{"formula": "YMnC", "sg": "P4/nmm", "xc": "PET-OMat-S (machine-learned potential)", "elastic tensor component C44 [GPa]": 42.78, "VRH Poisson's ratio": 0.274, "polycrystalline longitudinal elastic wave velocity v_l [km/s]": 5.521, "shear sound speed (polycrystalline) [km/s]": 3.079, "θ_D^el [K]": 413.8}
{"formula": "SrAl6ZrO12", "sg": "C2", "case": "-3% biaxial strain in the (100) plane", "xc": "GGA-PBE", "cell length a [Å]": 10.63, "b lattice parameter [Å]": 8.539, "lattice parameter c [Å]": 5.817, "volumetric mass density [g/cm3]": 3.683, "mean nearest-neighbor separation [Å]": 1.804, "shortest Sr–neighbor distance in the first coordination shell [Å]": 2.393}
{"formula": "indium orthoarsenate", "sg": "P3_121", "case": "on the lattice of GaAsO4", "xc": "GGA-PBEsol", "mean nearest-neighbor separation [Å]": 1.766, "mean distance between the indium site and the 4 closest atoms [Å]": 2.060}
{"formula": "Ge3Si11", "sg": "Imm2", "case": "+3% uniaxial strain along [100]", "xc": "GGA-PBEsol", "remark": "doubtful: the gap is so narrow that the bands may be crossed or inverted", "calculated electronic band gap [eV]": 0.1}
{"formula": "Sc5GaN6", "sg": "P4/mmm", "case": "+1% biaxial strain in the (001) plane", "xc": "GGA-PBEsol", "remark": "doubtful: the gap is so narrow that the bands may be crossed or inverted", "calculated minimum direct band gap [eV]": 0.018}
{"formula": "BiSbS3", "case": "ultrathin sheet", "xc": "GLLB-SC", "hole effective mass (harmonic mean over directions) [m_0]": 0.796}
{"formula": "BiSbSe2Te", "sg": "R3m", "xc": "revPBE+D3", "hole effective mass (harmonic mean over directions) [m_0]": 0.163}
{"formula": "InGaScAs3", "sg": "I4mm", "xc": "MACE-MPA-0 (machine-learned potential)", "softest optical mode frequency at q = 0 (negative if unstable) [cm⁻¹]": 37.30}
{"formula": "CaHg2ZrS4", "sg": "Pc", "xc": "HSE", "calculated minimum direct band gap [eV]": 1.712}
{"formula": "TiPt3SSe7", "sg": "Pm", "case": "+1.6% uniaxial strain along [010]", "xc": "r2SCAN+D3(BJ)", "cell length a [Å]": 6.221, "b lattice parameter [Å]": 3.711, "lattice parameter c [Å]": 11.15, "volumetric mass density [g/cm3]": 7.862, "mean nearest-neighbor separation [Å]": 2.469, "shortest Ti–neighbor distance in the first coordination shell [Å]": 2.321}
{"formula": "WZ indium monoarsenide", "xc": "SevenNet-l3i5 (machine-learned potential)", "isotropic shear modulus μ (Hill approximation) [GPa]": 21.44, "isotropic Young's modulus in the Voigt–Reuss–Hill (VRH) scheme [GPa]": 56.28, "elastic tensor component C11 [GPa]": 80.41, "elastic tensor component C12 [GPa]": 36.40, "elastic tensor component C13 [GPa]": 33.65, "elastic tensor component C33 [GPa]": 81.31, "lab value": "InAs (F-43m): shear modulus = 29.5 GPa (isotropic average of measured elastic constants), Young's modulus = 76 GPa (polycrystal)"}
{"formula": "HfZrN2", "sg": "P4/nmm", "case": "-3.6% biaxial strain in the (110) plane, other dimensions held", "xc": "GGA-PBEsol", "energy relative to the unstrained structure [meV per atom]": 76.66, "average in-plane normal stress (+ tensile, − compressive) [GPa]": -32.64}